crystal; space group; system; method; remark; result; measured
GaInAsSb; Pmm2, #25; -1.2% uniaxial strain along [100]; PET-OMAD-S (machine-learned potential); -; "E_strained − E_unstrained 0.777 meV/atom; uniaxial tensile stress (negative in compression) -0.728 GPa"; -
β-tritin tetranitride; -; -; GGA-PBEsol; -; lowest optical-branch frequency at the BZ center (negative for an imaginary mode) 32.20 1/cm; -
BiFe2SbO6; Cm; +1% biaxial strain in the (100) plane; GGA-PBE; doubtful; "density of electronic states g(E) within roughly 0.2 eV on either side of the Fermi level 0.097 states/eV per atom; degree of spin polarisation around EF -10.60 %"; -
ordered AlAs0.2Sb0.8; R3m, #160; -; PET-OMAD-S (machine-learned potential); -; ΔHf -0.16 eV atom⁻¹; -
CaHfH6; R-3m; -; PBE+SOC; -; theoretical bandgap 0.00 eV; -
Co3Fe3Mn2; Pmm2, #25; +2.4% uniaxial strain along [100]; r2SCAN meta-GGA; -; net magnetic moment μ 2.38 Bohr magnetons per atom; -
V3Se4; C2/m, #12; +1% biaxial strain in the (001) plane; GGA-PBEsol; -; "length of lattice vector a 13.21 angstrom; unit-cell parameter b 3.375 angstrom; lattice parameter c 6.077 angstrom; crystal density 6.388 g/cm³; mean distance to the closest neighbouring atom 2.470 angstrom; smallest first-neighbour distance of vanadium 2.421 angstrom"; V3Se4 (C2/m): a = 13.247, b = 3.463, c = 6.204 Å (single crystal, single-crystal structure refinement, on the paper's own axes)
β-trigermanium tetranitride; -; -; GGA-PBE; -; electron band mass 0.23 m_0; -
ordered PbS0.5Se0.5; Pmm2, #25; +1% uniaxial strain along [010]; PET-OMAD-S (machine-learned potential); doubtful; "E_strained − E_unstrained 1.035 meV/atom; uniaxial tensile stress (negative in compression) 1.184 GPa"; -
TlIr2Si2; P-3m1, #164; -; GGA-PBEsol; -; average volume per atom 16.8 Å3/atom; -
ordered Cd0.5Hg0.5Te; P-4m2, #115; -1% biaxial strain in the (100) plane; Stillinger-Weber (force field); without LO-TO splitting; highest Γ-point phonon frequency 196 1/cm; -
Cr3Si-type triniobium aluminide; -; -2% biaxial strain in the (001) plane; CHGNet 0.3.0 (machine-learned potential); -; average volume per atom 17.4 Å3/atom; -
SnSSe; -; sheet, -1.2% uniaxial strain along a shortest lattice vector; GLLB-SC; -; mh* (harmonic average over directions) 0.413 m_0; -
Al2PAs; P-4m2; -; GFN1-xTB (tight binding); -; "Voigt–Reuss–Hill shear modulus 33.36 GPa; polycrystalline Young's modulus (Hill) 86.21 GPa; C11 121.9 GPa; C12 31.89 GPa; C13 54.20 GPa; C33 97.75 GPa"; -
Ta2Pt2SSe7; Pm; +1.5% biaxial strain in the (001) plane; PBE+D3(BJ); -; average volume per atom 20.9 Å3/atom; -
orthorhombic indium orthovanadate; -; -; GGA-PBEsol; -; ΔHf -2.12 eV atom⁻¹; -